Calculated properties

Task: estimate the r²SCAN+SOC result for ordered Ta0.6Nb0.4W (110) [#10] (film 9.5 angstroms in thickness) (remark: doubtful: it includes the strain energy of another functional's geometry).
Answer: surface energy 3.37 J/m2

Task: estimate the PBEsol result for K2InCl3 [#71].
Answer: bulk modulus 20 GPa

In the lab, SrGaSiH (P3m1) shows a volume of 19.00 Å³/atom (diffraction).
Task: estimate the PET-MAD-S 1.6 (machine-learned potential) result for SrGaSiH [#156].
Answer: volume 18.7 Å³/atom

Q: What does PET-MAD-S 1.6 (machine-learned potential) give for Cu2AlTeSe2 (100) [#36] (film 11.8 angstroms in thickness)?
A: The surface energy is 0.35 J/m2.

Q: What does r²SCAN+D3(BJ)-ATM give for SnZrBr6 (11-20) [#148] (film 17.1 angstroms in thickness)?
A: The surface energy is 0.22 J/m2.

Q: What does r²SCAN+D3(BJ)-ATM give for the neutral molybdenum vacancy (next to 5 S and 1 Se) in ordered MoReS3.5Se0.5 [#6] (24-atom host supercell)?
A: The density of states within about 0.4 eV of the Fermi level is 0.459 states/eV per atom.

Task: estimate the r²SCAN+rVV10 result for a neutral silver antisite on the copper site in L12-ordered AgCu3 (Ag-rich case, periodic cell with 32 atoms) (remark: doubtful: it includes the strain energy of another functional's geometry).
Answer: defect formation energy 0.30 eV

Q: What does HSE06 give for Pt2NiCu3 (001) [#141] (film 22.0 angstroms in thickness) (remark: doubtful: it includes the strain energy of another functional's geometry)?
A: The surface energy is 1.72 J/m2.

Q: What does PBEsol give for the (101) surface of Hf5AlPb2 [I4/mcm] (9.8 Å film)?
A: The work function is 3.84 eV.

Task: estimate the LDA result for a film with its surfaces parallel to the (100) planes of CaCuP2 (~10 Å thick, indexed on the ordered crystal's axes, outermost Ca replaced by La) (remark: doubtful).
Answer: work function 4.23 eV

Task: estimate the PET-OMAD-S (machine-learned potential) result for TaV2Ga [#123].
Answer: elastic constant C44 69.73 GPa and Poisson's ratio (Hill average) 0.324

Task: estimate the r²SCAN+rVV10 result for ordered Si0.5Ge0.25Sn0.25 [#166].
Answer: density of states within about 0.4 eV of the Fermi level 0.044 states/eV per atom

Q: What does PBEsol give for the neutral sodium vacancy (9-fold site) in Na4CdAs2 [#166] (28-atom host supercell) (remark: doubtful)?
A: The net spin moment of the cell is 0.255 μB and the largest spin moment on one atom is 0.027 μB.

Q: What does PBEsol give for Ba2Te2SeS3 [Amm2]?
A: The volume is 28.1 Å³/atom.

Q: What does r2SCAN give for TiIrO4 (110) [#109] (film 6.9 angstroms in thickness)?
A: The surface energy is 1.66 J/m2.

Q: What does rVV10 give for a 2D form of Hf2VTe6 [#12] (1L)?
A: The calculated band gap is 0.00 eV.

Q: What does r2SCAN give for a rhodium dopant on a nickel site in Hf2ZrNi4Sb4 [#121] (1 in every 16 substituted)?
A: The lattice constant a is 6.066 Å, the lattice constant c is 11.99 Å, the mean distance from the doped site to its 7 nearest neighbours is 2.662 Å and the change in volume per atom is 0.828 %.

Task: estimate the HISS result for Hf3AlN [#63].
Answer: volume 16.6 Å³/atom

Q: What does LDA give for Y2AuIn8 [#65]?
A: The density of states within about 0.4 eV of the Fermi level is 0.407 states/eV per atom.

Task: estimate the HSEsol result for Eu2Ti2O5 [#123].
Answer: density of states within about 0.4 eV of the Fermi level 0.176 states/eV per atom, spin polarisation near the Fermi level 29.09 % and largest spin moment on one atom 6.907 μB

Task: estimate the BLYP result for In5Al2NP6 [#1].
Answer: calculated widest gap near the Fermi level 0.314 eV and calculated gap between filled and empty levels 0.314 eV

Q: What does vdW-DF-C09 give for a bismuth dopant on a lead site in Sr4PbO5 [#79] (1 in every 4 substituted)?
A: The calculated widest gap near the Fermi level is 1.954 eV and the calculated gap between filled and empty levels is 0.000 eV.

Q: What does PET-MAD-S 1.6 (machine-learned potential) give for WMoC [#29]?
A: The bulk modulus is 295 GPa.

Q: What does LDA give for Fe3Co2 (001) [#139] (film 14.1 angstroms in thickness) (remark: doubtful: it includes the strain energy of another functional's geometry)?
A: The surface energy is 3.26 J/m2.

Q: What does PBEsol give for La5PtZn4 (110) [#123] (film 10.4 angstroms in thickness)?
A: The density of states within about 0.2 eV of the Fermi level is 0.858 states/eV per atom.

Task: estimate the r2SCAN result for a manganese dopant on a copper site in Mg6LaCu2 [#123] (doped with 25% manganese).
Answer: net spin moment of the cell 3.639 μB and largest spin moment on one atom 4.018 μB

Task: estimate the LDA result for a 2D form of HRhS2 [#31] (thickness of 2 layers) (remark: doubtful).
Answer: mean electron mass 0.20 m_e

Q: What does MACE-MPA-0 (machine-learned potential) give for Fe substituting for V in V3Co [Pm-3n] (1 in 24)?
A: The substitution energy is 0.10 eV.

Q: What does PBEsol give for C substituting for Ge in Bi2Ge3O9 [P63/m] (1 in 6)?
A: The substitution energy is 2.10 eV.

Q: What does r²SCAN+rVV10 give for a neutral lead antisite on the bromine site (site 2 of 3) in Pb2SnBr6 [#166] (36-atom host supercell) (remark: doubtful)?
A: The largest spin moment on one atom is 1.034 μB.

Task: estimate the HSE06 result for the neutral sulfur vacancy in KAlS2 [#15] (32-atom host supercell).
Answer: calculated widest gap near the Fermi level 3.275 eV and calculated gap between filled and empty levels 3.275 eV

Task: estimate the HSE06 result for In4Ga3P2As5 [Cm].
Answer: calculated widest gap near the Fermi level 0.486 eV and calculated gap between filled and empty levels 0.486 eV